We ran r2SCAN on Ga5N2As3 (space group C2) and found that its calculated energy gap is 0.63 eV.
We ran PBEsol on ZnAl2ZrN4 (space group Pm) (at 3 GPa) and found that its calculated energy gap is 2.48 eV.
We ran GW (G0W0@PBE) on CaTiO3 (space group R3m) and found that its calculated energy gap is 4.14 eV. In the lab, CaTiO3 (Pnma) shows a band gap of 3.4 eV (n-type).
We ran r2SCAN on Ca2PH (space group P-6m2) (at 6 GPa) and found that its calculated energy gap is 1.67 eV.
We ran HSE06 on In2GaP3 (space group P3m1) (fixed In2GaAs3 cell) and found that its calculated energy gap is 0.37 eV.
We ran HSE06@PBE on CaSrNF (space group R3m) ((0001) biaxial strain, ε = +1%) and found that its calculated energy gap is 2.90 eV.
We ran PBEsol on a two-dimensional structure of As2Se3 (εyy = +2.4%, other strain components zero, y in-plane and ⊥ shortest lattice vector) and found that its calculated energy gap is 0.58 eV.
We ran HSE06@PBE on Sr2HfSnO6 (space group P4/m) (at 4 GPa) and found that its calculated energy gap is 5.60 eV.
When ZrSe2 (space group I41/amd) is calculated with HSE03, the calculated energy gap is 0.30 eV. Experiment gives ZrSe2 (P-3m1) a band gap of 1.18 eV.
We ran PBE on ordered ZnS0.5Se0.5 (space group P3m1) ((0001) biaxial strain, ε = -0.5%) and found that its calculated energy gap is 1.40 eV.
We ran r2SCAN+rVV10 on ordered W0.5Mo0.5Se0.5Te1.5 (space group P3m1) (at 3 GPa) and found that its calculated energy gap is 0.55 eV.
When Y2In2AlN5 (space group R-3m) (+3% biaxial strain in the (0001) plane, other dimensions held) is calculated with PBEsol, the calculated energy gap is 1.04 eV.
We ran HSE06 on GaSc5N6 (space group P-6m2) and found that its calculated energy gap is 2.12 eV.
We ran PBEsol+D3 on zinc-blende InSb (space group F-43m) and found that its calculated energy gap is 0.00 eV. Measurements on it find a band gap of 0.18 eV (zincblende, 298 K).
We ran GW (G0W0@PBE) on AlBN2 (space group P3m1) and found that its calculated energy gap is 5.60 eV.
When MgPbSSe (space group P3m1) is calculated with HSE03, the calculated energy gap is 1.47 eV.
We ran HSE06@PBE on MgGeAs2 (space group Pna21) and found that its calculated energy gap is 1.51 eV.
We ran HSE06 on a sheet of SnGeSe2 (+3.2% uniaxial strain in its plane, at right angles to a shortest lattice vector) (remark: doubtful: the k-points may have missed a band edge, or a crossing of bands) and found that its calculated energy gap is 1.19 eV.
We ran PBE0 on GeSi2 (space group P-3m1) ((0001) biaxial strain, ε = +1.2%) and found that its calculated energy gap is 1.86 eV.
We ran PBE on ordered Hf0.25Zr0.25Ti0.5O2 (space group C2/m) (uniaxial [001] strain of -2.25%, laterally clamped) and found that its calculated energy gap is 2.20 eV.
We ran GW (G0W0@PBE) on BeSO4 (space group I-4) and found that its calculated energy gap is 10.33 eV.
We ran LDA on rock-salt GaN (at 10 GPa) and found that its calculated energy gap is 0.80 eV. Experiment gives GaN (2H, P63mc) at ambient pressure a band gap of 3.4 eV.
We ran mBJ on ordered In0.5Ga0.5As (space group P3m1) ((11-20) biaxial strain, ε = +1.5%) and found that its calculated energy gap is 0.39 eV. Experiment gives unstrained In0.5Ga0.5As (alloy, F-43m) a band gap of 0.81 eV.
When ordered Sn0.125Si0.875 (space group R3) is calculated with PBE, the calculated energy gap is 0.00 eV.